Calculated properties

At the r2SCAN level, MgCd2ZnS4 [Pmmm, orthorhombic] (at 3 GPa) shows a computed lowest direct bandgap of 0.884 eV.
According to PBEsol, brannerite-type zinc metavanadate [C2/m, monoclinic] (-2.4% biaxial strain in the (001) plane, other dimensions held) has a computed lowest direct bandgap of 2.213 eV. In experiments on unstrained ZnV2O6 (C2/m), the smallest direct gap is 2.6 eV (powder, diffuse reflectance).
According to PBE, Sr2CP2Cl2 [C2/m, monoclinic] (-1% biaxial strain in the (001) plane) has a computed lowest direct bandgap of 1.708 eV.
According to HSE06, TiSi3O8 [P3, trigonal] has a computed lowest direct bandgap of 6.061 eV.
At the PBE level, Ti2SiN4 [I-42d, tetragonal] shows a computed lowest direct bandgap of 1.248 eV.
According to r2SCAN, ScYAl2O6 [P-3m1] has a computed lowest direct bandgap of 4.980 eV.
At the HSE06@PBE level, CdZnSiO4 [Imma] shows a computed lowest direct bandgap of 2.760 eV.
According to HSE06@PBE, Ba2BiSbO6 [Fm-3m] has a computed lowest direct bandgap of 3.972 eV.
At the GW (G0W0 from PBE) level, rock-salt aluminum nitride shows a computed lowest direct bandgap of 7.175 eV. When AlN (F-43m) is measured, the smallest direct gap is 5.93 eV (film, spectroscopic ellipsometry).
At the rev-vdW-DF2 level, PbGeBr6 [P312, trigonal] shows a computed lowest direct bandgap of 1.073 eV.
At the HSE06@PBE level, GeSi2C3 [P3m1, trigonal] (on the lattice of PbSi2C3) shows a computed lowest direct bandgap of 3.974 eV.
At the WC level, InAlN2 [P3m1] (on the lattice of GaAlN2) shows a computed lowest direct bandgap of 1.657 eV. In experiments on Al0.5In0.5N (alloy, wurtzite, P63mc), the optical gap is 2.56 eV (film, sputtered on sapphire, degenerate n-type 10^20-10^21 cm-3, Burstein-Moss shifted).
According to HSE06, ZnGaS2Cl [P2/m] (at 1.5 GPa) has a computed lowest direct bandgap of 1.978 eV.
At the GW (G0W0 from PBEsol) level, GeSiO4 [Cmmm, orthorhombic] shows a computed lowest direct bandgap of 5.726 eV.
At the PBE0@PBE level, lanthanum yttrium oxide [P3m1, trigonal] shows a computed lowest direct bandgap of 6.997 eV.
According to HSE06, Mg5S4Te [R3m] has a computed lowest direct bandgap of 2.043 eV.
According to LAK, cubic perovskite lanthanum aluminate (-0.5% biaxial strain in the (001) plane) has a computed lowest direct bandgap of 4.218 eV. In the lab, unstrained LaAlO3 (perovskite, R-3c) shows a band gap of 5.6 eV.
According to HSE06@PBE, an ultrathin sheet of BiSbSeTe2 (-1.5% uniaxial strain along a shortest lattice vector) has a computed lowest direct bandgap of 1.425 eV.
At the HSE06 level, SnGe5Se6 [Pm, monoclinic] (remark: doubtful: the step to a band edge, which was taken from another method's bands, may not hold here) shows a computed lowest direct bandgap of 0.413 eV.
At the HSE06@PBE level, KMgYN2 [P-4m2, tetragonal] (at 4 GPa) shows a computed lowest direct bandgap of 2.896 eV.
At the PBEsol level, ScInCd2Al2O8 [Pm] (at 3 GPa) shows a computed lowest direct bandgap of 1.602 eV.
At the PBE0 level, ScGaAl2N4 [P3m1, trigonal] (-1.5% biaxial strain in the (0001) plane) shows a computed lowest direct bandgap of 5.074 eV.
At the PBEsol level, Al4P3As [R3m, rhombohedral] (+1% uniaxial strain along [11-20], other dimensions held) shows a computed lowest direct bandgap of 2.087 eV.
At the HSE06@PBE level, Ru4Ge3Si [R3] (-2% biaxial strain in the (0001) plane) (remark: doubtful: the step to a band edge, which was taken from another method's bands, may not hold here) shows a computed lowest direct bandgap of 0.355 eV.
At the GLLB-SC level, an ultrathin sheet of WMoTe4 (+6% uniaxial strain along a shortest lattice vector, other dimensions held) shows a computed lowest direct bandgap of 1.132 eV.
At the HSE06 level, ScPb2SbO6 [P4/mmm, tetragonal] (+3.6% biaxial strain in the (100) plane) shows a computed lowest direct bandgap of 3.165 eV.
At the GW (G0W0 from PBE) level, SnSi2O6 [C2, monoclinic] (-2.4% biaxial strain in the (001) plane) shows a computed lowest direct bandgap of 6.162 eV.
According to r2SCAN, scandium arsenate [I-4, tetragonal] has a computed lowest direct bandgap of 5.442 eV.
According to LDA, Al4Te2SeS [P3m1] (+1.6% biaxial strain in the (0001) plane) has a computed lowest direct bandgap of 0.744 eV.
According to PBEsol, Ag2Ta4O11 [R-3c, rhombohedral] has a computed lowest direct bandgap of 2.289 eV. In the lab, Ag2Ta4O11 (R-3c) shows a band gap of 3.9 eV (powder).
According to r2SCAN, chalcopyrite silver gallium sulfide has a computed lowest direct bandgap of 1.541 eV. In the lab, it shows a band gap of 2.7 eV (chalcopyrite, 298 K).
At the PBEsol level, rock-salt GaN [Fm-3m] shows a computed lowest direct bandgap of 2.789 eV. In experiments on GaN (wurtzite, P63mc), the band gap is 3.42 eV (300 K).